r2SCAN meta-GGA gives CoPt2TiGe2 (P-6m2) (at p = 6 GPa) (remark: doubtful) an atomic volume of 14.3 Å^3/atom.

SevenNet-0 (machine-learned potential) gives IrBaK2O4 (I-4m2) an atomic volume of 18.7 Å^3/atom.

r2SCAN+D3(BJ) gives SeS (P1) (at p = 1.5 GPa) an atomic volume of 23.6 Å^3/atom.

DFT (PBEsol) gives NbHfBa2O6 (Fm-3m) ((111) plane strained biaxially by +2%) an atomic volume of 14.2 Å^3/atom.

DFT-LDA predicts that AlAgTe2 (I-42d) (at p = 4.5 GPa) has an atomic volume of 27.2 Å^3/atom. In the lab, AlAgTe2 (I-42d) at ambient pressure shows a volume of 29.31 Å³/atom (diffraction).

PBEsol+D3(BJ) predicts that In6Sr4O12S (I-43m) has an atomic volume of 21.9 Å^3/atom.

SevenNet-l3i5 (machine-learned potential) predicts that NbLa4Se2S (Fmmm) has an atomic volume of 27.6 Å^3/atom.

MACE-MPA-0 (machine-learned potential) gives FeCo2Al (P4/mmm) an atomic volume of 11.7 Å^3/atom.